First-principles data

## B5 K3 O10 Sr1 (space group P-1)
r2SCAN+rVV10 results
remark: without LO-TO splitting
highest phonon wavenumber at q = 0 (without LO–TO splitting): 1502 1/cm

## cubic perovskite RbPbF3 (space group Pm-3m)
r2SCAN+rVV10 results
remark: without LO-TO splitting
highest phonon wavenumber at q = 0 (without LO–TO splitting): 199 1/cm

## AgPbBr3 (space group R3c)
r2SCAN+rVV10 results
remark: without LO-TO splitting
highest phonon wavenumber at q = 0 (without LO–TO splitting): 145 1/cm

## potassium aurate(III) (KAuO2) (space group Cmcm)
HSE results
remark: without LO-TO splitting
highest phonon wavenumber at q = 0 (without LO–TO splitting): 636 1/cm

## Li2 O6 Sb1 Ta1 (space group P-1)
r²SCAN results
remark: without LO-TO splitting
highest phonon wavenumber at q = 0 (without LO–TO splitting): 769 1/cm

## Cl6 Ir1 Li1 Tl2 (space group P-3m1)
r2SCAN+rVV10 results
remark: without LO-TO splitting
highest phonon wavenumber at q = 0 (without LO–TO splitting): 354 1/cm

## GaPO4 (space group Imma)
r²SCAN results
remark: without LO-TO splitting
highest phonon wavenumber at q = 0 (without LO–TO splitting): 1207 1/cm

## F3 K1 Li2 (space group I4/mmm)
r2SCAN+rVV10 results
remark: without LO-TO splitting
highest phonon wavenumber at q = 0 (without LO–TO splitting): 522 1/cm

## Ni2 S3 Tl1 (space group R-3m)
r²SCAN results
remark: without LO-TO splitting
highest phonon wavenumber at q = 0 (without LO–TO splitting): 378 1/cm

## TlNbWO6 (space group Imma)
r²SCAN results
remark: without LO-TO splitting
highest phonon wavenumber at q = 0 (without LO–TO splitting): 961 1/cm

## lead niobate (PbNb2O6) (space group C2/c)
r²SCAN results
remark: without LO-TO splitting
highest phonon wavenumber at q = 0 (without LO–TO splitting): 886 1/cm

## Li1 Te2 Tl1 (space group I-42d)
r2SCAN+rVV10 results
remark: without LO-TO splitting
highest phonon wavenumber at q = 0 (without LO–TO splitting): 338 1/cm

## Al1 O3 Rh1 (space group R3m)
r²SCAN results
remark: without LO-TO splitting
highest phonon wavenumber at q = 0 (without LO–TO splitting): 710 1/cm

## F6 K1 Mg2 Na1 (space group Amm2)
r²SCAN results
remark: without LO-TO splitting
highest phonon wavenumber at q = 0 (without LO–TO splitting): 529 1/cm

## Na1 Pb2 Sb1 Te4 (space group C2/m)
r²SCAN results
remark: without LO-TO splitting
highest phonon wavenumber at q = 0 (without LO–TO splitting): 147 1/cm

## ditantalum pentoxide (Ta2O5) (space group I-4)
r²SCAN results
remark: without LO-TO splitting
highest phonon wavenumber at q = 0 (without LO–TO splitting): 1021 1/cm

## scandium sesquiselenide (Sc2Se3) (space group Immm)
r²SCAN results
remark: without LO-TO splitting
highest phonon wavenumber at q = 0 (without LO–TO splitting): 279 1/cm

## Tl2SrCl4 (space group I4/mmm)
r2SCAN+rVV10 results
remark: without LO-TO splitting
highest phonon wavenumber at q = 0 (without LO–TO splitting): 198 1/cm

## Be1 F7 Na1 Sn1 (space group P21/c)
r2SCAN+rVV10 results
remark: without LO-TO splitting
highest phonon wavenumber at q = 0 (without LO–TO splitting): 986 1/cm

## NaAlSiSe4 (space group I222)
r2SCAN+rVV10 results
remark: without LO-TO splitting
highest phonon wavenumber at q = 0 (without LO–TO splitting): 465 1/cm

## Cr1 N6 Th2 Ti1 (space group R3)
r²SCAN results
remark: without LO-TO splitting
highest phonon wavenumber at q = 0 (without LO–TO splitting): 855 1/cm

## boron nitride (BN) (space group Amm2)
r2SCAN+D4 results
remark: without LO-TO splitting
highest phonon wavenumber at q = 0 (without LO–TO splitting): 1308 1/cm
expt.: BN (hexagonal, P63/mmc): highest zone-centre phonon 1370 cm⁻¹ (Lorentz oscillator parameters from literature infrared data)

## dirubidium oxalate (Rb2C2O4) (space group Pbam)
HSE results
remark: without LO-TO splitting
highest phonon wavenumber at q = 0 (without LO–TO splitting): 1695 1/cm

## Cd1 Na6 Te4 (space group P63mc)
r2SCAN+rVV10 results
remark: without LO-TO splitting
highest phonon wavenumber at q = 0 (without LO–TO splitting): 207 1/cm

## Na1 P2 Rb1 Zn2 (space group Pmma)
r²SCAN results
remark: without LO-TO splitting
highest phonon wavenumber at q = 0 (without LO–TO splitting): 358 1/cm

## lanthanum polyphosphate (LaP3O9) (space group C2/m)
r²SCAN results
remark: without LO-TO splitting
highest phonon wavenumber at q = 0 (without LO–TO splitting): 1262 1/cm

## ZnIr2Te4 (space group Fd-3m)
r2SCAN+rVV10 results
remark: without LO-TO splitting
highest phonon wavenumber at q = 0 (without LO–TO splitting): 209 1/cm

## Tl2ZnF4 (space group I4/mmm)
HSE results
remark: without LO-TO splitting
highest phonon wavenumber at q = 0 (without LO–TO splitting): 363 1/cm

## Mg2TaCu3P4 (space group P-42m)
DFT-LDA results
remark: without LO-TO splitting
highest phonon wavenumber at q = 0 (without LO–TO splitting): 409 1/cm

## Lu1 O4 Sb1 (space group C2/c)
r²SCAN results
remark: without LO-TO splitting
highest phonon wavenumber at q = 0 (without LO–TO splitting): 748 1/cm

## Hf1 O9 Re2 (space group P-4m2)
r²SCAN results
remark: without LO-TO splitting
highest phonon wavenumber at q = 0 (without LO–TO splitting): 1047 1/cm

## Bi3 Cs1 S5 (space group Pnma)
r2SCAN+rVV10 results
remark: without LO-TO splitting
highest phonon wavenumber at q = 0 (without LO–TO splitting): 301 1/cm